DFT results

crystal	symmetry	system	experimental value	theory	remark	result
Bi$_5$SbSe$_6$	P3m1, #156	-	-	GFN1-xTB (tight binding)	-	volume 26.6 Å³ per atom
InAlSb2	P-4m2	+3% shear strain between [001] and [110]	-	DFT (PBE)	-	mean electron effective mass 0.05 electron masses
WVO4	Cmmm	-	-	PET-OMat-S (machine-learned potential)	doubtful: it relaxed to a cell whose proportions differ from the given one's by over 8%	volume 11.5 Å³ per atom
In2NSb	P3m1	-	-	RPBE	doubtful: it includes the strain energy of another functional's geometry	formation energy 0.24 eV per atom
barium iron tantalate (Ba$_2$FeTaO$_6$)	P4/mmm, #123	under uniaxial strain of -4.5% in the [110] direction	-	DFT (PBEsol)	not the ground state	density of states within about 0.2 eV of the Fermi level 0.219 states/eV per atom; spin polarisation near the Fermi level -51.51 %; largest spin moment on one atom 3.180 μB; energy relative to the unstrained cell 21.96 meV/atom; uniaxial stress, positive in tension -12.01 GPa
GeBi$_2$STe$_3$	-	freestanding sheet, +1.5% in-plane uniaxial strain perpendicular to the shortest lattice vector	-	DFT-LDA	doubtful	ionization potential 5.52 eV
wurtzite gallium(III) antimonide	P6$_3$mc, #186	under uniaxial strain of +1.2% in the [11-20] direction	-	PBE+D3	-	volume 29.8 Å³ per atom
ordered Hf$_{0.5}$Zr$_{0.5}$MoSi	Pmc2$_1$, #26	(001)-plane biaxial strain: +1.6%	-	DFT (PBEsol)	-	density of states within about 0.4 eV of the Fermi level 0.479 states/eV per atom; energy relative to the unstrained cell 8.291 meV/atom; mean in-plane stress, positive in tension 5.112 GPa
ordered SnS$_{0.25}$Se$_{0.75}$	Pm, #6	-	SnS0.25Se0.75 (alloy, Pnma): band gap = 0.94 eV (300 K)	GW (G0W0 from PBEsol)	-	calculated band gap 0.86 eV
cubic perovskite caesium tin iodide	-	-	CsSnI3 (Pnma): volume = 43.59 Å³/atom (300 K, diffraction)	r2SCAN meta-GGA	-	volume 48.7 Å³ per atom
AuAlGa	F-43m	-	-	DFT (PBEsol)	without LO-TO splitting	highest zone-center phonon frequency 232 cm⁻¹
Ni6InBi	Pmm2	-	-	DFT-LDA	-	formation energy 0.07 eV per atom
Ta3NbS10	Cm	-	-	DFT (PBEsol)	-	density 4.752 g/cm³; mean distance to the nearest neighbour 2.338 Å; lattice constant a 9.698 Å; lattice constant b 9.434 Å; lattice constant c 7.686 Å; β of the conventional cell 108.1 °
PtWO$_4$	Cmmm, #65	-	-	SevenNet-0 (machine-learned potential)	doubtful: it relaxed to a cell whose proportions differ from the given one's by over 8%	shear modulus (Hill average) 58.80 GPa; Young's modulus (Hill average) 162.9 GPa
VS2	-	sheet	-	DFT-LDA	-	work function 6.14 eV
ordered Mg$_{0.25}$Zn$_{0.75}$S$_{0.5}$Se$_{0.5}$	P3m1, #156	at 2 GPa	-	WC	-	hole mass (harmonic mean over directions) 0.335 m_e
Al$_2$InScO$_6$	R3, #146	(10-10)-plane biaxial strain: -2%	-	DFT (PBEsol)	-	mean electron effective mass 0.42 electron masses
Mo2GaC MAX phase	P63/mmc	+1.2% biaxial strain in the (0001) plane	-	DFT (PBEsol)	doubtful	energy relative to the unstrained cell 1.936 meV/atom
ordered Hf$_{0.25}$Ti$_{0.75}$O$_2$	Immm, #71	+1.5% [010] uniaxial strain, lateral dimensions fixed	-	DFT (PBE)	doubtful	mean electron effective mass 1.08 electron masses
AlSc$_2$N$_3$	I4/mmm, #139	under uniaxial strain of +3% in the [110] direction	-	optB86b-vdW	-	lowest optical phonon at the zone centre (negative if imaginary) -160.8 cm⁻¹
ordered PbZr$_{0.5}$Ti$_{0.5}$O$_3$	P4mm, #99	(001)-plane biaxial strain: +2.4%	-	DFT (PBEsol)	-	calculated band gap 1.75 eV
triclinic Al$_{11}$Mn$_4$	-	(100)-plane biaxial strain: +3.6%	unstrained Al11Mn4 (P-1): volume = 14.45 Å³/atom (diffraction)	PET-OMat-S (machine-learned potential)	-	volume 14.7 Å³ per atom
CdI2-type MgI2	P-3m1	-	-	PBE+D3(BJ)	-	elastic constant C33 22.21 GPa; elastic constant C44 5.88 GPa; Poisson's ratio (Hill average) 0.250
wurtzite InP	P63mc	-	InP (F-43m): bulk modulus = 71 GPa (from measured elastic constants)	PET-OMat-S+D3(BJ) (machine-learned potential)	-	bulk modulus 64 GPa